DFT results

The (10-10) surface of Sc2AlN3 (P-3m1) (5.4 Å film) was studied in DFT-PBE, where its EA equals 3.09 eV. In the lab, bulk BiSbSe2Te (alloy, R-3m) shows a band gap of 0.26 eV (5 K, onset of infrared transmittance). Within DFT-HSE06, an atomically thin sheet of BiSbSe2Te (R3m, no. 160) (2-layer slab) is found to have a calculated VBM–CBM gap of 0.94 eV.